Relaxed structures from a DFT study of interstitial Mg in ZnSe (F-43m)

They can include metastable forms and reference structures, such as a clean host or a free molecule. Learned potentials proposed many of the starting structures, and made any amorphous part.

A periodic cell (MgSe27Zn27, charge +2), relaxed in r2SCAN with forces of up to 0.15 eV/Å left:
55
Lattice="-8.4998 0 8.4998 0 8.4998 8.4998 -8.4998 8.4998 0" pbc="T T T"
Zn -0.091 0.091 0.091
Zn -2.755 2.754 0.083
Zn -5.672 5.676 0.171
Zn -2.744 0.093 2.744
Zn -0.085 2.751 2.753
Zn -5.664 2.854 2.852
Zn -8.485 5.673 2.854
Zn -2.852 5.663 2.854
Zn -5.673 8.484 2.855
Se -4.251 4.245 4.255
Se -7.079 7.072 4.259
Se -9.916 9.909 4.277
Zn -5.665 0.171 5.665
Zn -8.486 2.852 5.673
Zn -2.85 2.854 5.666
Zn -11.171 5.671 5.667
Zn -5.668 5.664 5.669
Zn -0.17 5.678 5.673
Zn -8.483 8.483 5.663
Zn -2.854 8.486 5.674
Zn -5.669 11.174 5.666
Se -7.083 4.245 7.085
Se -9.899 7.098 7.108
Se -4.255 7.074 7.082
Se -12.728 9.93 7.108
Se -7.101 9.893 7.104
Se -9.933 12.727 7.107
Zn -5.673 2.852 8.487
Zn -8.485 5.663 8.484
Zn -2.853 5.675 8.487
Zn -11.325 8.514 8.511
Zn -5.663 8.484 8.483
Zn -8.507 11.33 8.508
Se -9.918 4.265 9.92
Se -12.727 7.099 9.94
Se -7.106 7.099 9.9
Se -15.561 9.908 9.922
Se -9.917 9.916 9.918
Se -4.274 9.911 9.919
Se -12.732 12.725 9.903
Se -7.102 12.727 9.938
Se -9.916 15.555 9.921
Zn -5.668 5.671 11.171
Zn -8.511 8.515 11.323
Zn -11.328 11.329 11.327
Se -9.936 7.102 12.729
Se -12.732 9.893 12.735
Se -7.106 9.931 12.731
Se -15.605 12.725 12.735
Se -9.901 12.724 12.735
Se -12.735 15.591 12.738
Mg -14.169 14.164 14.171
Se -9.919 9.91 15.564
Se -12.732 12.723 15.608
Se -15.598 15.593 15.603

A periodic cell (MgSe27Zn27), relaxed in r2SCAN:
55
Lattice="-8.4998 0 8.4998 0 8.4998 8.4998 -8.4998 8.4998 0" pbc="T T T"
Zn -2.826 2.822 0.004
Zn -5.695 5.689 0.018
Zn -2.813 0.017 2.818
Zn -5.66 2.844 2.84
Zn -8.482 5.689 2.808
Zn -2.836 5.67 2.836
Zn -5.683 8.491 2.818
Zn -8.504 11.319 2.829
Se -4.249 4.253 4.251
Se -7.081 7.075 4.25
Se -9.925 9.922 4.253
Zn -8.511 8.496 5.611
Zn -5.682 0.018 5.687
Zn -8.495 2.823 5.674
Zn -2.84 2.845 5.661
Zn -5.664 5.671 5.664
Zn -0.015 5.689 5.698
Zn -2.818 8.494 5.683
Zn -11.215 5.777 5.782
Zn -5.81 11.188 5.809
Se -7.077 4.244 7.08
Se -9.857 7.125 7.146
Se -4.247 7.074 7.083
Se -12.748 9.923 7.077
Se -9.924 12.746 7.078
Se -7.157 9.826 7.162
Zn -8.498 0.017 8.502
Zn -8.5 5.607 8.501
Zn -2.803 5.689 8.488
Zn -11.392 8.498 8.492
Zn -5.607 8.496 8.511
Zn -14.171 11.323 8.497
Zn -8.502 11.392 8.502
Se -9.848 9.832 9.849
Se -9.92 4.242 9.924
Se -12.751 7.075 9.921
Se -7.144 7.128 9.86
Se -15.581 9.92 9.919
Se -4.248 9.921 9.927
Se -12.724 12.743 9.917
Se -7.076 12.745 9.925
Se -9.908 15.592 9.912
Zn -5.779 5.785 11.225
Zn -11.195 11.201 11.195
Zn -8.494 8.5 11.393
Se -9.914 12.743 12.726
Se -9.918 7.074 12.754
Se -12.752 9.914 12.751
Se -7.073 9.921 12.751
Se -15.584 12.739 12.779
Mg -12.757 12.732 12.758
Se -12.746 15.581 12.756
Se -9.915 9.918 15.585
Se -12.776 12.74 15.587
Se -15.588 15.593 15.593

A periodic cell (MgSe27Zn27, atomic moments summing to 1.1 μB), relaxed in r2SCAN:
55
Lattice="-8.4998 0 8.4998 0 8.4998 8.4998 -8.4998 8.4998 0" pbc="T T T"
Zn -2.813 0.035 2.815
Zn -0.032 2.833 2.843
Zn -2.85 5.676 2.828
Se -4.26 4.251 4.242
Se -7.086 7.085 4.231
Se -9.925 9.913 4.257
Zn -8.499 8.504 5.623
Zn -5.687 0.032 5.687
Zn -2.85 2.837 5.655
Zn -5.675 5.677 5.652
Zn -0.053 5.668 5.699
Zn -11.192 5.851 5.808
Zn -5.842 11.186 5.827
Se -7.088 4.247 7.071
Se -4.253 7.082 7.066
Se -12.747 9.911 7.078
Se -9.929 12.721 7.074
Se -9.818 7.147 7.185
Se -7.152 9.806 7.186
Zn -2.804 5.671 8.449
Zn -8.506 0.024 8.494
Zn -5.659 2.833 8.472
Zn -8.462 5.623 8.54
Zn -11.379 8.503 8.503
Zn -5.624 8.455 8.542
Zn -8.5 11.37 8.502
Zn -5.708 14.194 8.499
Se -12.672 12.709 9.84
Se -9.932 4.247 9.913
Se -12.771 7.084 9.916
Se -9.817 9.807 9.852
Se -15.599 9.948 9.903
Se -4.256 9.922 9.913
Se -7.087 12.752 9.914
Se -9.927 15.597 9.892
Se -7.05 7.036 9.952
Zn -11.178 11.187 11.16
Zn -5.676 5.676 11.327
Zn -14.199 8.525 11.302
Zn -5.675 11.344 11.327
Zn -8.502 14.195 11.293
Zn -8.46 8.455 11.377
Se -9.935 7.081 12.749
Se -7.088 9.92 12.746
Se -12.76 9.956 12.743
Se -9.946 12.758 12.724
Se -15.663 12.706 12.83
Mg -12.7 12.708 12.803
Se -12.702 15.669 12.796
Zn -11.333 8.512 14.168
Zn -8.512 11.337 14.159
Se -9.926 9.927 15.573
Se -12.776 12.757 15.554
Se -15.609 15.596 15.573
Zn -11.341 11.337 16.989

A periodic cell (MgSe27Zn27, charge +1, atomic moments summing to 0.6 μB), relaxed in r2SCAN:
55
Lattice="-8.4998 0 8.4998 0 8.4998 8.4998 -8.4998 8.4998 0" pbc="T T T"
Zn -2.817 2.815 0.009
Zn -5.697 5.693 0.017
Zn -2.809 0.016 2.813
Zn -5.66 2.847 2.841
Zn -0.008 2.813 2.821
Zn -8.486 5.693 2.804
Zn -2.84 5.668 2.84
Zn -5.691 8.49 2.812
Se -7.08 7.073 4.25
Se -4.249 4.251 4.252
Se -9.925 9.921 4.253
Zn -8.505 8.499 5.609
Zn -5.688 0.017 5.692
Zn -8.493 2.815 5.683
Zn -2.841 2.847 5.661
Zn -5.661 5.668 5.661
Zn -0.014 5.692 5.7
Zn -2.811 8.493 5.691
Zn -11.205 5.797 5.794
Zn -5.811 11.194 5.811
Se -7.075 4.243 7.078
Se -4.245 7.072 7.081
Se -12.749 9.922 7.077
Se -9.922 12.745 7.079
Se -9.848 7.135 7.154
Se -7.15 9.833 7.157
Zn -8.499 0.007 8.502
Zn -5.682 2.815 8.493
Zn -8.5 5.6 8.502
Zn -2.802 5.692 8.488
Zn -11.395 8.499 8.497
Zn -5.604 8.498 8.507
Zn -8.501 11.389 8.501
Se -9.923 4.242 9.927
Se -12.752 7.073 9.923
Se -7.151 7.137 9.851
Se -9.849 9.835 9.851
Se -15.585 9.915 9.916
Se -4.248 9.92 9.928
Se -12.737 12.742 9.933
Se -7.077 12.745 9.925
Se -9.912 15.588 9.915
Zn -5.791 5.8 11.211
Zn -11.192 11.199 11.192
Zn -8.497 8.5 11.396
Se -9.93 12.744 12.739
Se -9.92 7.072 12.755
Se -12.75 9.925 12.751
Se -7.074 9.921 12.752
Se -15.568 12.741 12.766
Mg -12.753 12.731 12.755
Se -12.747 15.563 12.755
Se -9.912 9.913 15.59
Se -12.763 12.742 15.571
Se -15.586 15.588 15.589

A periodic cell (MgSe27Zn27, charge +2), relaxed in r2SCAN:
55
Lattice="-8.4998 0 8.4998 0 8.4998 8.4998 -8.4998 8.4998 0" pbc="T T T"
Zn -2.807 2.807 0.013
Zn -5.697 5.696 0.013
Zn -2.805 0.015 2.807
Zn -5.662 2.847 2.842
Zn -0.011 2.807 2.808
Zn -8.489 5.697 2.805
Zn -2.845 5.663 2.842
Zn -5.696 8.493 2.807
Se -7.077 7.071 4.249
Se -9.924 9.919 4.25
Se -4.252 4.248 4.25
Zn -8.498 8.503 5.607
Zn -5.696 0.014 5.697
Zn -8.49 2.807 5.696
Zn -2.845 2.846 5.657
Zn -5.661 5.663 5.656
Zn -0.014 5.693 5.695
Zn -2.808 8.49 5.694
Zn -11.19 5.822 5.811
Zn -5.813 11.2 5.809
Se -7.074 4.242 7.077
Se -4.248 7.069 7.077
Se -12.752 9.919 7.077
Se -9.924 12.745 7.077
Se -9.834 7.15 7.169
Se -7.146 9.838 7.155
Zn -5.694 2.807 8.49
Zn -8.497 5.595 8.505
Zn -2.807 5.693 8.488
Zn -11.396 8.502 8.503
Zn -5.599 8.5 8.502
Zn -8.501 11.389 8.501
Zn -8.501 16.997 8.501
Se -7.157 7.149 9.843
Se -9.924 4.242 9.928
Se -12.754 7.071 9.926
Se -9.848 9.838 9.855
Se -15.589 9.908 9.913
Se -4.247 9.921 9.928
Se -7.077 12.747 9.926
Se -9.916 15.581 9.915
Se -12.751 12.741 9.95
Zn -5.804 5.812 11.198
Zn -11.192 11.2 11.188
Zn -8.499 8.499 11.4
Se -9.924 7.069 12.754
Se -12.748 9.942 12.752
Se -7.075 9.92 12.754
Se -15.551 12.741 12.751
Mg -12.738 12.739 12.763
Se -9.947 12.742 12.756
Se -12.747 15.546 12.755
Se -9.912 9.906 15.591
Se -12.745 12.742 15.555
Se -15.586 15.581 15.586

A periodic cell (MgSe64Zn64, charge +2), relaxed in r2SCAN:
129
Lattice="-11.333 0 11.333 0 11.333 11.333 -11.333 11.333 0" pbc="T T T"
Zn -2.838 2.847 0.013
Zn -0.125 0.131 0.126
Zn -5.572 5.582 0.096
Zn -8.508 8.514 0.183
Zn -2.833 0.024 2.834
Zn -5.654 2.847 2.829
Zn -0.012 2.847 2.838
Zn -2.833 5.663 2.833
Zn -8.491 5.666 2.863
Zn -11.336 8.512 2.864
Zn -5.66 8.496 2.865
Zn -8.507 11.343 2.865
Se -4.25 4.257 4.251
Se -7.083 7.086 4.255
Se -9.916 9.92 4.257
Se -12.746 12.754 4.254
Zn -5.541 0.131 5.541
Zn -0.096 5.581 5.571
Zn -2.829 2.847 5.655
Zn -8.493 2.871 5.661
Zn -11.331 5.676 5.669
Zn -5.666 5.675 5.666
Zn -14.136 8.512 5.664
Zn -8.5 8.504 5.677
Zn -2.864 8.496 5.66
Zn -11.332 11.34 5.668
Zn -5.672 11.335 5.672
Zn -8.509 14.143 5.662
Se -7.082 4.26 7.083
Se -9.918 7.085 7.082
Se -4.254 7.086 7.084
Se -12.743 9.92 7.084
Se -7.083 9.919 7.084
Se -9.916 12.748 7.085
Se -15.57 12.764 7.099
Se -12.753 15.582 7.097
Zn -8.499 0.191 8.499
Zn -11.339 2.871 8.507
Zn -5.661 2.871 8.493
Zn -14.137 5.665 8.509
Zn -8.5 5.682 8.5
Zn -2.862 5.666 8.492
Zn -16.818 8.513 8.492
Zn -11.324 8.504 8.5
Zn -5.676 8.504 8.5
Zn -0.184 8.515 8.509
Zn -14.135 11.342 8.493
Zn -8.5 11.329 8.5
Zn -2.865 11.343 8.507
Zn -11.338 14.143 8.491
Zn -5.662 14.144 8.509
Zn -8.501 16.822 8.499
Se -9.917 4.26 9.918
Se -12.745 7.086 9.917
Se -7.082 7.084 9.918
Se -15.555 9.941 9.941
Se -9.916 9.919 9.917
Se -4.255 9.921 9.917
Se -7.083 12.749 9.916
Se -18.392 12.781 9.941
Se -12.747 12.753 9.918
Se -15.58 15.587 9.921
Se -9.938 15.56 9.939
Se -12.775 18.396 9.939
Zn -8.507 2.871 11.339
Zn -11.334 5.674 11.334
Zn -5.669 5.676 11.331
Zn -14.136 8.496 11.339
Zn -8.5 8.504 11.323
Zn -2.864 8.512 11.337
Zn -11.328 11.334 11.327
Zn -5.668 11.34 11.332
Zn -16.985 11.353 11.348
Zn -8.491 14.143 11.338
Zn -14.165 14.169 11.331
Zn -11.346 16.991 11.347
Se -9.916 7.086 12.745
Se -12.748 9.923 12.748
Se -7.083 9.92 12.744
Se -9.917 12.753 12.748
Se -4.253 12.754 12.747
Se -12.749 4.257 12.75
Se -15.575 7.101 12.758
Se -18.391 9.942 12.779
Se -21.234 12.764 12.763
Se -15.577 12.757 12.756
Se -18.412 15.586 12.752
Se -12.753 15.58 12.754
Se -7.096 15.582 12.754
Se -15.58 18.418 12.753
Se -9.937 18.396 12.776
Se -12.761 21.237 12.762
Zn -8.509 5.665 14.137
Zn -11.34 8.496 14.135
Zn -5.663 8.512 14.136
Zn -8.493 11.343 14.135
Zn -14.166 11.334 14.166
Zn -17.002 14.169 14.167
Zn -11.331 14.17 14.165
Zn -14.166 17.004 14.167
Se -12.757 7.101 15.576
Se -15.584 9.923 15.585
Se -9.941 9.942 15.555
Se -18.415 12.753 15.586
Se -12.756 12.757 15.577
Se -7.098 12.765 15.571
Se -21.237 15.582 15.58
Se -15.579 15.58 15.58
Se -9.92 15.586 15.581
Se -18.395 18.396 15.557
Se -12.752 18.418 15.581
Se -15.571 21.237 15.572
Zn -8.493 8.512 16.816
Zn -11.347 11.354 16.984
Zn -14.168 14.17 17.002
Zn -16.986 16.991 16.986
Se -12.777 9.943 18.392
Se -15.585 12.754 18.416
Se -9.94 12.782 18.393
Se -18.394 15.559 18.395
Se -12.752 15.586 18.413
Se -21.274 18.395 18.392
Se -15.557 18.396 18.396
Se -18.387 21.282 18.388
Mg -19.833 19.845 19.834
Se -12.762 12.765 21.235
Se -15.579 15.582 21.238
Se -18.391 18.394 21.275
Se -21.278 21.283 21.28

A periodic cell (MgSe27Zn27, charge +2), relaxed in HSE06:
55
Lattice="-8.4998 0 8.4998 0 8.4998 8.4998 -8.4998 8.4998 0" pbc="T T T"
Zn -0.097 0.098 0.098
Zn -2.75 2.75 0.088
Zn -5.672 5.674 0.167
Zn -2.74 0.099 2.74
Zn -0.09 2.747 2.748
Zn -5.661 2.854 2.854
Zn -8.484 5.672 2.855
Zn -2.855 5.661 2.857
Zn -5.673 8.481 2.858
Se -4.256 4.249 4.261
Se -7.079 7.07 4.259
Se -9.913 9.909 4.285
Zn -5.665 0.169 5.666
Zn -8.484 2.853 5.675
Zn -2.851 2.853 5.664
Zn -11.172 5.673 5.667
Zn -5.668 5.667 5.67
Zn -0.166 5.675 5.672
Zn -8.48 8.48 5.665
Zn -2.857 8.482 5.674
Zn -5.67 11.174 5.668
Se -7.078 4.248 7.08
Se -9.898 7.099 7.11
Se -4.255 7.07 7.082
Se -12.728 9.932 7.109
Se -7.104 9.894 7.106
Se -9.935 12.726 7.105
Zn -5.675 2.853 8.485
Zn -8.481 5.661 8.481
Zn -2.853 5.673 8.486
Zn -11.325 8.512 8.511
Zn -5.663 8.481 8.479
Zn -8.507 11.331 8.508
Se -9.917 4.276 9.919
Se -12.727 7.1 9.94
Se -7.108 7.101 9.898
Se -15.553 9.91 9.925
Se -9.917 9.918 9.918
Se -4.282 9.909 9.916
Se -12.733 12.726 9.902
Se -7.102 12.725 9.939
Se -9.918 15.549 9.921
Zn -5.669 5.672 11.172
Zn -8.511 8.513 11.324
Zn -11.328 11.33 11.328
Se -9.937 7.101 12.729
Se -12.732 9.896 12.733
Se -7.107 9.932 12.729
Se -15.61 12.716 12.727
Se -9.9 12.725 12.735
Se -12.726 15.599 12.728
Mg -14.168 14.164 14.17
Se -9.921 9.91 15.556
Se -12.724 12.715 15.613
Se -15.607 15.602 15.612

A periodic cell (MgSe27Zn27, charge +1, net moment 1 μB), relaxed in HSE06:
55
Lattice="-8.4998 0 8.4998 0 8.4998 8.4998 -8.4998 8.4998 0" pbc="T T T"
Zn -0.079 0.069 0.085
Zn -2.77 2.77 0.068
Zn -5.681 5.679 0.143
Zn -2.752 0.069 2.759
Zn -0.067 2.764 2.771
Zn -8.497 5.683 2.84
Zn -5.685 8.495 2.841
Zn -5.664 2.845 2.851
Zn -2.848 5.663 2.851
Se -4.252 4.248 4.256
Se -7.082 7.076 4.256
Se -9.918 9.923 4.268
Zn -5.668 0.092 5.668
Zn -8.488 2.844 5.674
Zn -2.848 2.845 5.667
Zn -11.195 5.677 5.655
Zn -5.668 5.669 5.669
Zn -0.137 5.677 5.679
Zn -8.496 8.495 5.653
Zn -2.841 8.494 5.684
Zn -5.672 11.182 5.665
Se -7.081 4.247 7.084
Se -9.899 7.097 7.104
Se -4.253 7.076 7.084
Se -12.745 9.92 7.092
Se -7.104 9.888 7.106
Se -9.936 12.73 7.103
Zn -5.672 2.844 8.488
Zn -8.488 5.662 8.488
Zn -2.84 5.681 8.497
Zn -11.335 8.513 8.502
Zn -5.653 8.494 8.495
Zn -8.509 11.334 8.508
Se -9.918 4.267 9.92
Se -12.732 7.097 9.939
Se -7.1 7.096 9.901
Se -15.569 9.923 9.919
Se -9.917 9.909 9.92
Se -4.264 9.923 9.92
Se -12.736 12.729 9.9
Se -7.1 12.727 9.94
Se -9.918 15.565 9.919
Zn -5.66 5.675 11.203
Zn -8.5 8.512 11.335
Zn -11.33 11.334 11.327
Se -9.935 7.098 12.736
Se -12.73 9.887 12.733
Se -7.091 9.921 12.746
Se -15.609 12.707 12.731
Se -9.896 12.726 12.736
Se -12.694 15.599 12.7
Mg -14.172 14.184 14.166
Se -9.918 9.922 15.574
Se -12.731 12.713 15.607
Se -15.637 15.599 15.643

A periodic cell (MgSe27Zn27, net moment 2 μB), relaxed in HSE06:
55
Lattice="-8.4998 0 8.4998 0 8.4998 8.4998 -8.4998 8.4998 0" pbc="T T T"
Zn -2.82 0.03 2.815
Zn -0.028 2.838 2.844
Zn -2.856 5.675 2.828
Se -4.256 4.244 4.247
Se -7.089 7.088 4.231
Se -9.927 9.916 4.246
Zn -5.675 5.677 5.646
Zn -8.503 8.506 5.621
Zn -5.687 0.028 5.681
Zn -2.847 2.833 5.657
Zn -0.049 5.672 5.695
Zn -11.187 5.857 5.812
Zn -5.855 11.183 5.83
Se -7.082 4.241 7.06
Se -4.247 7.081 7.058
Se -12.757 9.915 7.077
Se -9.93 12.73 7.073
Se -9.801 7.148 7.2
Se -7.154 9.789 7.201
Zn -8.504 0.024 8.495
Zn -5.659 2.838 8.476
Zn -8.46 5.605 8.542
Zn -2.807 5.675 8.454
Zn -11.382 8.505 8.499
Zn -5.61 8.452 8.547
Zn -8.502 11.37 8.502
Zn -5.709 14.193 8.501
Se -9.803 9.788 9.849
Se -12.666 12.705 9.841
Se -9.941 4.241 9.92
Se -7.06 7.043 9.942
Se -12.771 7.088 9.914
Se -4.246 9.931 9.915
Se -15.598 9.951 9.904
Se -7.088 12.751 9.914
Se -9.927 15.601 9.893
Zn -11.172 11.184 11.148
Zn -5.675 5.675 11.327
Zn -14.2 8.524 11.302
Zn -5.675 11.346 11.326
Zn -8.501 14.194 11.291
Zn -8.455 8.452 11.392
Se -12.766 9.96 12.735
Se -9.949 12.763 12.714
Se -9.944 7.079 12.755
Se -7.085 9.931 12.755
Se -15.661 12.702 12.835
Mg -12.689 12.699 12.814
Se -12.696 15.664 12.803
Zn -11.338 8.524 14.163
Zn -8.523 11.344 14.153
Se -12.788 12.763 15.55
Se -9.926 9.927 15.576
Se -15.608 15.598 15.574
Zn -11.348 11.344 16.977

A periodic cell (MgSe27Zn27), relaxed in HSE06:
55
Lattice="-8.4998 0 8.4998 0 8.4998 8.4998 -8.4998 8.4998 0" pbc="T T T"
Zn -2.819 0.042 2.827
Zn -5.668 2.844 2.833
Zn -2.849 5.675 2.831
Zn -0.024 2.834 2.851
Se -4.255 4.248 4.248
Se -7.087 7.084 4.234
Se -9.919 9.914 4.26
Zn -8.508 8.497 5.622
Zn -5.676 0.041 5.681
Zn -2.846 2.832 5.658
Zn -5.671 5.676 5.653
Zn -0.052 5.673 5.694
Zn -11.232 5.835 5.77
Zn -5.855 11.21 5.806
Se -7.081 4.247 7.074
Se -4.25 7.08 7.067
Se -12.744 9.913 7.085
Se -9.926 12.726 7.075
Se -9.835 7.111 7.168
Se -7.139 9.802 7.185
Zn -2.806 5.676 8.449
Zn -8.507 0.036 8.493
Zn -11.338 2.84 8.497
Zn -5.653 2.834 8.479
Zn -8.463 5.612 8.539
Zn -11.38 8.496 8.494
Zn -5.604 8.457 8.544
Zn -8.504 11.376 8.498
Zn -5.716 14.207 8.506
Se -12.676 12.717 9.842
Se -9.928 4.247 9.921
Se -12.768 7.084 9.915
Se -7.067 7.057 9.935
Se -9.818 9.802 9.863
Se -15.594 9.945 9.909
Se -4.248 9.931 9.916
Se -7.085 12.754 9.918
Se -9.926 15.606 9.892
Zn -11.197 11.211 11.146
Zn -5.685 5.676 11.314
Zn -14.199 8.513 11.303
Zn -8.497 14.207 11.287
Zn -8.458 8.456 11.398
Se -12.761 9.917 12.74
Se -9.907 12.753 12.713
Se -9.936 7.079 12.752
Se -7.084 9.932 12.753
Se -15.654 12.716 12.824
Mg -12.695 12.677 12.808
Se -12.722 15.651 12.778
Zn -11.337 8.506 14.165
Zn -8.505 11.34 14.162
Se -9.932 9.935 15.569
Se -12.789 12.753 15.598
Se -15.61 15.604 15.574

A periodic cell (MgSe27Zn27, charge +1, net moment 1 μB), relaxed in HSE06:
55
Lattice="-8.4998 0 8.4998 0 8.4998 8.4998 -8.4998 8.4998 0" pbc="T T T"
Zn -2.824 2.82 0.007
Zn -5.691 5.686 0.016
Zn -2.814 0.019 2.819
Zn -5.66 2.844 2.842
Zn -0.007 2.82 2.827
Zn -8.486 5.686 2.812
Zn -2.837 5.668 2.839
Zn -5.681 8.494 2.821
Se -7.077 7.074 4.248
Se -4.25 4.252 4.251
Se -9.921 9.921 4.253
Zn -8.506 8.496 5.61
Zn -5.684 0.019 5.686
Zn -8.495 2.822 5.676
Zn -2.842 2.845 5.66
Zn -5.663 5.668 5.663
Zn -0.015 5.686 5.693
Zn -2.82 8.496 5.682
Zn -11.21 5.794 5.79
Zn -5.813 11.195 5.813
Se -7.079 4.242 7.082
Se -9.855 7.13 7.15
Se -4.246 7.074 7.081
Se -12.75 9.921 7.079
Se -9.923 12.745 7.077
Se -7.153 9.832 7.157
Zn -8.5 0.012 8.502
Zn -5.676 2.82 8.495
Zn -8.499 5.606 8.503
Zn -2.808 5.686 8.486
Zn -11.394 8.498 8.497
Zn -5.607 8.496 8.508
Zn -8.501 11.392 8.502
Se -9.92 4.242 9.923
Se -12.753 7.073 9.924
Se -7.142 7.131 9.859
Se -9.847 9.834 9.85
Se -15.581 9.916 9.92
Se -4.248 9.919 9.925
Se -12.73 12.74 9.931
Se -7.075 12.747 9.927
Se -9.911 15.586 9.915
Zn -5.786 5.792 11.216
Zn -11.191 11.199 11.189
Zn -8.495 8.497 11.394
Se -9.934 12.74 12.735
Se -9.921 7.075 12.757
Se -12.75 9.937 12.752
Se -7.077 9.92 12.753
Se -15.568 12.738 12.772
Mg -12.753 12.732 12.754
Se -12.746 15.568 12.755
Se -9.917 9.916 15.583
Se -12.766 12.74 15.57
Se -15.587 15.587 15.59

A periodic cell (MgSe27Zn27, charge +2), relaxed in DD-RSH-CAM:
55
Lattice="-8.4998 0 8.4998 0 8.4998 8.4998 -8.4998 8.4998 0" pbc="T T T"
Zn -0.085 0.086 0.087
Zn -2.761 2.759 0.078
Zn -5.671 5.674 0.173
Zn -2.751 0.086 2.752
Zn -0.079 2.757 2.759
Zn -5.661 2.853 2.853
Zn -8.485 5.672 2.854
Zn -2.854 5.66 2.856
Zn -5.673 8.48 2.857
Se -4.256 4.25 4.261
Se -7.079 7.071 4.259
Se -9.913 9.909 4.283
Zn -5.665 0.176 5.666
Zn -8.485 2.852 5.676
Zn -2.85 2.852 5.664
Zn -11.166 5.672 5.668
Zn -5.668 5.666 5.67
Zn -0.172 5.674 5.672
Zn -8.481 8.48 5.665
Zn -2.856 8.482 5.674
Zn -5.67 11.168 5.668
Se -7.078 4.249 7.081
Se -9.896 7.103 7.113
Se -4.254 7.071 7.082
Se -12.725 9.934 7.112
Se -7.107 9.893 7.109
Se -9.936 12.724 7.108
Zn -5.675 2.852 8.486
Zn -8.482 5.66 8.482
Zn -2.853 5.672 8.486
Zn -11.323 8.513 8.513
Zn -5.663 8.481 8.48
Zn -8.508 11.329 8.509
Se -9.917 4.275 9.919
Se -12.723 7.104 9.941
Se -7.111 7.105 9.897
Se -15.554 9.91 9.925
Se -9.917 9.919 9.918
Se -4.281 9.91 9.916
Se -12.73 12.723 9.901
Se -7.105 12.723 9.94
Se -9.918 15.551 9.921
Zn -5.669 5.671 11.165
Zn -8.513 8.514 11.322
Zn -11.327 11.328 11.326
Se -9.938 7.105 12.726
Se -12.729 9.895 12.73
Se -7.11 9.934 12.726
Se -15.599 12.729 12.738
Se -9.899 12.723 12.732
Se -12.737 15.589 12.739
Mg -14.168 14.164 14.17
Se -9.921 9.911 15.558
Se -12.735 12.728 15.602
Se -15.596 15.593 15.6

A periodic cell (MgSe27Zn27, charge +1, net moment 1 μB), relaxed in DD-RSH-CAM:
55
Lattice="-8.4998 0 8.4998 0 8.4998 8.4998 -8.4998 8.4998 0" pbc="T T T"
Zn -2.83 2.827 0.003
Zn -5.686 5.68 0.015
Zn -2.82 0.018 2.826
Zn -5.658 2.841 2.844
Zn -8.487 5.68 2.818
Zn -2.836 5.667 2.839
Zn -5.674 8.496 2.827
Zn -8.503 11.326 2.833
Se -7.076 7.074 4.247
Se -4.251 4.254 4.251
Se -9.921 9.922 4.251
Zn -8.507 8.495 5.608
Zn -5.677 0.018 5.68
Zn -8.498 2.828 5.67
Zn -2.843 2.843 5.658
Zn -5.664 5.667 5.664
Zn -0.014 5.679 5.687
Zn -2.827 8.498 5.675
Zn -11.209 5.793 5.792
Zn -5.817 11.19 5.818
Se -7.08 4.241 7.082
Se -4.245 7.075 7.08
Se -12.751 9.922 7.08
Se -9.926 12.746 7.074
Se -9.85 7.136 7.155
Se -7.162 9.825 7.166
Zn -8.5 0.012 8.502
Zn -8.499 5.606 8.503
Zn -2.813 5.68 8.486
Zn -11.395 8.497 8.496
Zn -5.606 8.495 8.509
Zn -14.169 11.326 8.498
Zn -8.501 11.395 8.502
Se -9.838 9.827 9.841
Se -9.92 4.241 9.922
Se -12.754 7.073 9.925
Se -7.146 7.136 9.855
Se -15.578 9.919 9.923
Se -4.246 9.92 9.923
Se -12.726 12.74 9.936
Se -7.072 12.748 9.93
Se -9.914 15.585 9.918
Zn -5.786 5.79 11.215
Zn -11.187 11.194 11.185
Zn -8.494 8.496 11.395
Se -9.941 12.741 12.731
Se -9.922 7.076 12.758
Se -12.75 9.948 12.752
Se -7.078 9.921 12.755
Se -15.562 12.738 12.777
Mg -12.753 12.73 12.754
Se -12.745 15.565 12.755
Se -9.92 9.919 15.58
Se -12.771 12.742 15.563
Se -15.584 15.586 15.587

A periodic cell (MgSe27Zn27, net moment 2 μB), relaxed in DD-RSH-CAM with forces of up to 0.17 eV/Å left:
55
Lattice="-8.4998 0 8.4998 0 8.4998 8.4998 -8.4998 8.4998 0" pbc="T T T"
Zn -2.826 0.025 2.815
Zn -5.674 2.847 2.827
Zn -0.022 2.845 2.847
Zn -2.857 5.673 2.827
Se -4.256 4.245 4.247
Se -7.086 7.088 4.228
Se -9.927 9.917 4.241
Zn -5.675 5.674 5.645
Zn -8.502 8.506 5.617
Zn -5.686 0.023 5.675
Zn -2.848 2.832 5.656
Zn -0.046 5.673 5.688
Zn -11.18 5.858 5.82
Zn -5.862 11.169 5.839
Se -7.082 4.239 7.058
Se -4.246 7.083 7.053
Se -12.762 9.916 7.077
Se -9.932 12.734 7.071
Se -9.792 7.157 7.209
Se -7.165 9.775 7.216
Zn -8.504 0.023 8.495
Zn -5.656 2.846 8.481
Zn -8.459 5.6 8.543
Zn -2.814 5.676 8.457
Zn -11.385 8.505 8.5
Zn -8.502 11.374 8.502
Zn -5.703 14.186 8.498
Zn -5.605 8.449 8.55
Se -9.788 9.775 9.838
Se -9.943 4.239 9.919
Se -7.067 7.049 9.935
Se -12.774 7.088 9.917
Se -4.244 9.935 9.914
Se -15.597 9.955 9.905
Se -12.668 12.709 9.863
Se -7.086 12.754 9.915
Se -9.927 15.598 9.895
Zn -11.164 11.17 11.14
Zn -5.681 5.681 11.321
Zn -14.195 8.531 11.307
Zn -8.503 14.187 11.297
Zn -8.452 8.449 11.397
Se -12.766 9.977 12.735
Se -9.964 12.764 12.71
Se -9.949 7.081 12.755
Se -7.086 9.935 12.757
Se -15.639 12.707 12.834
Mg -12.685 12.693 12.818
Se -12.699 15.646 12.8
Zn -8.529 11.351 14.146
Zn -11.342 8.531 14.158
Se -12.791 12.764 15.534
Se -9.927 9.932 15.574
Se -15.605 15.595 15.574
Zn -11.355 11.351 16.972
